## Ti2Cu3 in I4/mmm, no. 139
r²SCAN results
volume: 14 A^3/atom
experiment: volume 13.77 Å³/atom (diffraction)